DFT results

1. TiNiCl₆ in P-31m: rev-vdW-DF2 (remark: doubtful) hole mass (harmonic mean over directions) 1.393 m_e
2. LaMoN3 in P21/m, +2% biaxial strain in the (001) plane: PBEsol0 calculated smallest direct gap 3.107 eV
3. tantalum dioxide in Fmm2: MS1 density of states within about 0.2 eV of the Fermi level 0.555 states/eV per atom, mean Fermi velocity 2.408 10⁵ m/s
4. SnHg2Zn3Te6 in C2: HSE density of states within about 0.4 eV of the Fermi level 0.184 states/eV per atom
5. Pd₂Co₃Ni₂ in R3m: r²SCAN density 9.953 g/cm³, mean distance to the nearest neighbour 2.495 Å, lattice constant a 2.584 Å, lattice constant c 43.87 Å, mean distance from the Pd site to its 12 nearest neighbours 2.616 Å
6. Ba₃SrTa₂O₉ in P6₃/m, +2.4% equibiaxial strain in (0001): GGA-PBEsol volume 16.6 Å³ per atom [measured: unstrained Ba3SrTa2O9 (P63/m): volume 16.35 Å³/atom (diffraction)]
7. B₇N₃P₃As in Imm2: r²SCAN longest distance from B to its first shell of neighbours 1.963 Å
8. Mn₂Ni₃ in R-3m: PET-OMat-S (machine-learned potential) volume 10.7 Å³ per atom